DFT results

PBEsol+U+V (U and V by linear response) gives monoclinic Ti$_{2}$N$_{2}$ICl [P2$_{1}$/m, #11] (element: Ti) a largest atomic magnetic moment from PBEsol+U+V of 0.00 μB.

DFT-HSE06 gives Rb2CuAlP2 [P42/m] a computed energy band gap of 2.2 eV.

DFT-PBE predicts that Ti2B [I4/mcm] has a mass per unit volume of 4.64 g cm⁻³, a decomposition energy (negative if stable) of 160 meV per atom, a cohesive energy of the solid of 6.01 eV/atom and a DOS at E$_{F}$ of 1.04 per eV per atom.

r2SCAN+rVV10 predicts that monoclinic LaNF [C2/m, #12] has a V/N of 15 A^3/atom.

r2SCAN+rVV10 predicts that orthorhombic Tl$_{2}$PbO$_{2}$ [Pnma, #62] has a total magnetic moment per atom of 0.0 μ_B/atom.

HSEsol predicts that orthorhombic RaAl$_{2}$Se$_{4}$ [C222, #21] has a total magnetic moment per atom of 0.0 μ_B/atom.

DFT-r2SCAN gives Li7GaSi2 [Amm2] a mass per unit volume of 1.99 g cm⁻³, a decomposition energy (negative if stable) of 18 meV per atom, a cohesive energy of the solid of 2.60 eV/atom and a DOS at E$_{F}$ of 0.21 per eV per atom.

DFT-r2SCAN predicts that LiPN2 [Pna21] has a V/N of 9 A^3/atom. When LiPN2 (I-42d) is measured, the volume is 9.31 Å³/atom (diffraction).

DFT-r2SCAN gives trigonal Li$_{7}$Au$_{2}$As$_{3}$ [P$\bar{3}$m1, #164] (NM calculation) a mass per unit volume of 5.82 g cm⁻³, a cohesive energy of the solid of 2.82 eV/atom and a DOS at E$_{F}$ of 0.021 per eV per atom.

r2SCAN+rVV10 gives triclinic AgTaCl$_{7}$ [P$\bar{1}$, #2] a V/N of 25 A^3/atom.

DFT-r2SCAN predicts that tetragonal Pt$_{2}$B [P4$_{1}$, #76] (NM calculation) has a mass per unit volume of 16.74 g cm⁻³, a cohesive energy of the solid of 6.12 eV/atom and a DOS at E$_{F}$ of 0.369 per eV per atom.

DFT-r2SCAN gives monoclinic manganese metavanadate [C2, #5] a site magnetic moment (max.) of 3.79 μB, a J$_{s}$ of 0.00 T and a FM stabilisation energy against the most favourable competing order of -1 meV per magnetic atom.

DFT-PBE predicts that Li3BiO4 [P2/c] has a V/N of 11 A^3/atom.

DFT-r2SCAN gives SeOBr2 [P-1] a V/N of 29 A^3/atom.

DFT-r2SCAN gives orthorhombic GaAlTe$_{2}$ [Pna2$_{1}$, #33] a V/N of 33 A^3/atom.

DFT-r2SCAN predicts that rhombohedral Hg$_{2}$NiWO$_{6}$ [R3, #146] has a total magnetic moment per atom of 0.1 μ_B/atom.